{"formula": "wurtzite InAs", "sg": "P63mc", "lab value": "a = 4.274 Å (wurtzite)", "xc": "PBEsol", "mean distance to the nearest neighbour [Å]": 2.635, "lattice constant a [Å]": 4.298, "lattice constant c [Å]": 7.063, "mean distance from the In site to its 4 nearest neighbours [Å]": 2.638}
{"formula": "W3VS8", "sg": "P-6m2", "case": "-0.75% biaxial strain in the (0001) plane", "xc": "LDA", "remark": "doubtful: the run may have ended in a false, metastable or unconverged electronic or spin state", "magnetic moment [μB per atom]": 0.0}
{"formula": "HfZr₂SnS₈", "sg": "C2/m", "case": "+1.5% biaxial strain in the (001) plane", "xc": "PBE", "volume [Å³ per atom]": 25}
{"formula": "rock-salt TiN", "sg": "Fm-3m", "lab value": "C44 163 GPa (cubic), Poisson's ratio 0.22, longitudinal speed of sound 9.4 km/s (Brillouin scattering), transverse speed of sound 5.72 km/s (Brillouin scattering), Debye temperature 636 K (B1, calorimetric, computed per mole of metal atoms, not per mole of all atoms, low-temperature specific heat)", "xc": "PBEsol", "elastic constant C44 [GPa]": 170.9, "Poisson's ratio (Hill average)": 0.227, "longitudinal speed of sound in a polycrystal [km/s]": 10.15, "transverse speed of sound in a polycrystal [km/s]": 6.032, "elastic Debye temperature [K]": 945.5}
{"formula": "Al₄Te₂SeS", "sg": "P3m1", "case": "-1.6% biaxial strain in the (0001) plane", "xc": "PBE+D3(BJ)", "strain normal to the (0001) plane [%]": 1.060}
{"formula": "MgZnO₂", "sg": "P3m1", "xc": "r2SCAN+D4", "mean electronic relative permittivity": 3.743, "long-wavelength refractive index (mean over directions)": 1.935, "birefringence (extraordinary less ordinary index)": -0.026}
{"formula": "caesium hexachloroplatinate (Cs₂PtCl₆)", "sg": "Fm-3m", "lab value": "volume 29.41 Å³/atom (diffraction)", "xc": "SevenNet-l3i5 (machine-learned potential)", "volume [Å³ per atom]": 33}
{"formula": "cubic spinel CuRh₂O₄", "case": "at 6 GPa", "lab value": "CuRh2O4 (I41/amd) at ambient pressure: volume 10.76 Å³/atom (295 K, diffraction)", "xc": "MACE-MPA-0 (machine-learned potential)", "volume [Å³ per atom]": 11}
{"formula": "Mn₅Ga₃Al₂", "sg": "C2/m", "case": "no spin", "xc": "PBEsol", "remark": "doubtful: it includes the strain energy of another functional's geometry", "energy relative to the ferromagnetic start [meV per Mn atom]": 379.5}
{"formula": "Li2NbBiO6", "sg": "R3", "case": "R3 order with 50% unlike pairs", "xc": "PBEsol", "volume [Å³ per atom]": 13}
{"formula": "Au₂ClI", "sg": "P4mm", "xc": "r2SCAN+D4", "formation energy [eV per atom]": 0.0}
{"formula": "Mn9CrV2O16", "sg": "C2/m", "xc": "PBE+U", "magnetic moment [μB per atom]": 0.5}
{"formula": "KLaZr2O6", "sg": "Pmm2", "xc": "r2SCAN", "formation energy [eV per atom]": -3.5}
{"formula": "AlB2-type niobium diboride", "sg": "P6/mmm", "case": "+1.2% biaxial strain in the (0001) plane", "xc": "PET-OMAD-S (machine-learned potential)", "volume [Å³ per atom]": 9}
{"formula": "MnPdAs", "sg": "P-62m", "xc": "SevenNet-0 (machine-learned potential)", "formation energy [eV per atom]": -0.3}
{"formula": "Rh₃Ge", "sg": "Pm-3m", "xc": "PBE", "bulk modulus [GPa]": 214}
{"formula": "hafnium titanate (HfTiO₄)", "sg": "I-4m2", "case": "+2.4% biaxial strain in the (001) plane", "lab value": "HfTiO4 (orthorhombic, Pbcn): optical gap 3.42 eV (film, as deposited, indirect allowed transition, XPS Hf:Ti 0.48:0.52, optical absorption)", "xc": "r2SCAN", "computed band gap [eV]": 2.5}
{"formula": "GeC₅Si₂", "sg": "Cm", "case": "+1% uniaxial strain along [100]", "xc": "r2SCAN", "volume [Å³ per atom]": 10}
{"formula": "yttrium niobate (YNbO₄)", "sg": "P2₁", "case": "at 6 GPa", "lab value": "YNbO4 (C2/c) at ambient pressure: volume 12.22 Å³/atom (diffraction)", "xc": "SevenNet-0 (machine-learned potential)", "volume [Å³ per atom]": 12}
{"formula": "TiTa", "sg": "I4₁/amd", "xc": "PBEsol", "computed band gap [eV]": 0.0}
{"formula": "FeCoPd₂", "sg": "Pmmm", "xc": "revPBE", "magnetic moment [μB per atom]": 1.4}
{"formula": "ZrTi₅", "sg": "P-6m2", "xc": "MACE-MPA-0 (machine-learned potential)", "volume [Å³ per atom]": 18}
{"formula": "SiGe", "sg": "Pmma", "xc": "PBEsol", "bulk modulus [GPa]": 82}
{"formula": "strontium zirconium oxide (SrZrO₃)", "sg": "Pnma", "xc": "PBEsol", "longest distance from O to its first shell of neighbours [Å]": 2.097}